B1WC gives orthorhombic lutetium indium gallium nitride (LuIn2Ga2N5) (Imm2) a theoretical smallest direct gap of 1.734 eV.

HSE06 hybrid DFT gives triclinic zinc titanium oxide (ZnTiO3) (P-1) a theoretical smallest direct gap of 5.013 eV. As measured, ZnTiO3 (R-3) has a band gap of 3.1 eV.

GW (G0W0 from HSE06) predicts that trigonal cadmium zinc oxide (Cd3Zn5O8) (P3m1) has a theoretical smallest direct gap of 1.489 eV.

DFT (PBEsol) gives SrGa4O7 (C2/c) (+0.75% uniaxial strain along [010]) a theoretical smallest direct gap of 2.551 eV.

HSE06 hybrid DFT predicts that orthorhombic Rb2PdOSe (Imm2) has a theoretical smallest direct gap of 2.806 eV.

r2SCAN meta-GGA predicts that monoclinic magnesium zinc oxide (MgZnO2) (C2/m) has a theoretical smallest direct gap of 3.119 eV. Measurements on MgZnO2 (alloy, P63mc) find a band gap of 4.5 eV (film).

rev-vdW-DF2 gives trigonal gallium aluminum nitride (Ga2AlN3) (P-3m1) a theoretical smallest direct gap of 2.205 eV. As measured, Ga2AlN3 (alloy, P63mc) has a band gap of 4.09 eV (film, photoluminescence peak).

HSE06 hybrid DFT gives hexagonal BaMgPH (P6_3mc) (under biaxial strain of -1% in the (0001) plane) a theoretical smallest direct gap of 2.336 eV, an energy relative to the unstrained cell of 1.521 meV/atom and a mean in-plane stress, positive in tension of -1.073 GPa.

rev-vdW-DF2 gives rock-salt CaO (Fm-3m) (-0.8% uniaxial strain along [110]) a theoretical smallest direct gap of 4.045 eV. Experiment gives unstrained CaO (NaCl type, Fm-3m) a smallest direct gap of 6.88 eV (single crystal, 2 K, direct gap at X point).

r2SCAN meta-GGA gives 2-MnP4 (under biaxial strain of -2% in the (010) plane) a theoretical smallest direct gap of 0.620 eV. As measured, unstrained MnP4 (monoclinic 8-layer (8L), C2/c) has a band gap of 0.28 eV (single crystal, thermal gap, twice the resistivity activation energy, resistivity vs temperature).

HSE06 hybrid DFT gives tetragonal MgGa2GeN4 (I-42m) (-1% axial strain in the [001] direction) a theoretical smallest direct gap of 3.430 eV, an energy relative to the unstrained cell of 0.476 meV/atom and a uniaxial stress, positive in tension of -1.302 GPa.

HSE06 hybrid DFT gives orthorhombic HfPb2GeO8 (Cmm2) a theoretical smallest direct gap of 1.772 eV.